{"compound": "CdZnSc4O8", "space_group": "F-43m", "method": "GGA-PBE", "remark": "doubtful: it includes the strain energy of another functional's geometry", "formation energy [eV per atom]": -2.86}
{"compound": "γ′-Fe4N", "space_group": "Pm-3m", "method": "BLYP", "net spin moment [Bohr magnetons per atom]": 2.00, "experimental value": "saturation moment per atom 1.77 μB (γ′, antiperovskite, 0 K)"}
{"compound": "Pb3Hf2SnO9", "space_group": "P4mm", "method": "GGA-PBE", "conduction-band effective mass [m_0]": 0.33}
{"compound": "SbAlSe2Te", "system": "two-dimensional crystal, fixed SbScSe2Te cell", "method": "HSE", "theoretical band gap [eV]": 1.16}
{"compound": "SnReSeTe3", "space_group": "P3m1", "method": "LDA", "density of states N(E) averaged over approximately EF ± 0.2 eV [states/eV per atom]": 0.669}
{"compound": "InCuO", "space_group": "Cmme", "method": "LDA", "cell volume per atom [Å^3/atom]": 16.2}
{"compound": "BaSr3Si4N8", "space_group": "Cm", "method": "CHGNet 0.3.0 (machine-learned potential)", "cell volume per atom [Å^3/atom]": 14.3}
{"compound": "CdZnPt2F12", "space_group": "P-1", "system": "-4.5% equibiaxial strain in (001)", "method": "GGA-PBE", "lattice parameter a [Å]": 4.968, "lattice constant b [Å]": 5.342, "c [Å]": 9.605, "crystal density [g cm⁻³]": 6.072, "mean nearest-neighbour (NN) spacing [Å]": 1.985, "minimum distance from Cd to its nearest neighbors [Å]": 2.250}
{"compound": "ordered In0.75Ga0.25P", "space_group": "R3m", "method": "GFN1-xTB (tight binding)", "cell volume per atom [Å^3/atom]": 25.3}
{"compound": "Ga4AlP3As2", "space_group": "Cm", "method": "GGA-PBE", "remark": "doubtful: it includes the strain energy of another functional's geometry", "formation energy [eV per atom]": -0.41}
{"compound": "Ge2PdNiSi4", "space_group": "Pm", "system": "fixed Pt2PdNiSi4 cell", "method": "GGA-PBEsol", "density of states N(E) averaged over approximately EF ± 0.2 eV [states/eV per atom]": 0.435}
{"compound": "BaCaTi2O6", "space_group": "P4/mmm", "system": "uniaxial strain ∥ [001]: +2%, transverse dimensions constant", "method": "r²SCANh", "theoretical direct band gap [eV]": 3.056}
{"compound": "In2Al5As5Sb2", "space_group": "R3m", "system": "-2% equibiaxial strain in (0001)", "method": "GGA-PBE", "directional harmonic mean hole mass ⟨1/mh*⟩⁻¹ [m_0]": 0.146, "ΔE vs. the undeformed cell [meV per atom]": 8.518, "average in-plane normal stress (+ tensile, − compressive) [GPa]": -2.588}
{"compound": "ZrSi6C5Ge2", "space_group": "R3m", "method": "PET-OMAD-S (machine-learned potential)", "remark": "without LO-TO splitting", "highest phonon wavenumber at q = 0 (without LO–TO splitting) [cm-1]": 873}
{"compound": "Sr2FeOsO6", "space_group": "I4/mmm", "method": "GGA-PBE", "cell volume per atom [Å^3/atom]": 12.6}
{"compound": "TiO2", "space_group": "Pca21", "system": "fixed HfO2 cell", "method": "GGA-PBEsol", "remark": "without LO-TO splitting", "highest phonon wavenumber at q = 0 (without LO–TO splitting) [cm-1]": 721, "experimental value": "unstrained TiO2 (rutile, P42/mnm): highest zone-centre phonon 826 cm⁻¹ (B2g, highest Raman-active mode)"}
{"compound": "ordered MgSe0.2Te0.8", "space_group": "I-4", "method": "GGA-PBE", "cell volume per atom [Å^3/atom]": 33.5}
{"compound": "ScNbCS", "space_group": "R3m", "method": "GGA-PBE", "remark": "doubtful: it includes the strain energy of another functional's geometry", "formation energy [eV per atom]": -1.05}
{"compound": "Ti4CN3", "space_group": "C2/m", "method": "LAK", "density of states N(E) averaged over approximately EF ± 0.2 eV [states/eV per atom]": 0.350}
{"compound": "HfZr2TiSe8", "space_group": "P2/m", "system": "+0.5% biaxial strain in the (100) plane", "method": "r²SCAN+D3(BJ)", "theoretical direct band gap [eV]": 0.429}
{"compound": "Si", "method": "PBE0", "theoretical band gap [eV]": 1.93, "experimental value": "band gap 1.1 eV (diamond structure, 0 K)"}
{"compound": "LiTl2Bi3Se6", "space_group": "C2/m", "system": "+1.5% biaxial strain in the (010) plane", "method": "PET-OMat-S (machine-learned potential)", "cell volume per atom [Å^3/atom]": 29.5}
{"compound": "wurtzite InSb", "space_group": "P63mc", "method": "GGA-PBE", "cell volume per atom [Å^3/atom]": 36.1, "experimental value": "InSb (F-43m): volume 33.85 Å³/atom (diffraction)"}
{"compound": "GeSi2N4", "space_group": "Pm", "system": "+0.5% biaxial strain in the (100) plane", "method": "GFN1-xTB (tight binding)", "directional harmonic mean hole mass ⟨1/mh*⟩⁻¹ [m_0]": 1.933, "ΔE vs. the undeformed cell [meV per atom]": 0.547, "average in-plane normal stress (+ tensile, − compressive) [GPa]": 1.472}
{"compound": "ordered Mg0.5Zn0.5O", "space_group": "P3m1", "system": "fixed CdZnO2 cell", "method": "GGA-PBEsol", "directional harmonic mean hole mass ⟨1/mh*⟩⁻¹ [m_0]": 0.839}
{"compound": "CuZnCl4", "space_group": "P-4m2", "system": "-2.25% biaxial strain in the (001) plane, other dimensions held", "method": "PBE+D3", "net spin moment [Bohr magnetons per atom]": 0.17}
{"compound": "Sr4CrTaO8", "space_group": "Cmmm", "method": "r²SCAN", "net spin moment [Bohr magnetons per atom]": 0.00}
{"compound": "YMnGa", "space_group": "P4/nmm", "method": "LDA", "density of states N(E) averaged over approximately EF ± 0.2 eV [states/eV per atom]": 0.899, "spin polarisation of the electronic states near the Fermi level [%]": -39.97, "maximum local spin moment [μ_B]": 2.763}
{"compound": "TiW", "space_group": "Cmmm", "system": "+1.6% equibiaxial strain in (010)", "method": "GGA-PBE", "density of states N(E) averaged over approximately EF ± 0.2 eV [states/eV per atom]": 1.456, "Fermi-surface average of vF [10⁵ m/s]": 3.831, "ΔE vs. the undeformed cell [meV per atom]": 7.099, "average in-plane normal stress (+ tensile, − compressive) [GPa]": 4.605}
{"compound": "hexagonal Co2Ge", "system": "at 6 GPa", "method": "WC", "density of states N(E) averaged over approximately EF ± 0.2 eV [states/eV per atom]": 1.057}
{"compound": "cristobalite-type BAsO4", "system": "+3% equibiaxial strain in (110)", "method": "HSE06@PBE", "theoretical direct band gap [eV]": 6.780}
{"compound": "In6Se5S", "system": "two-dimensional crystal, -1% equibiaxial in-plane strain", "method": "MS2", "conduction-band effective mass [m_0]": 0.21}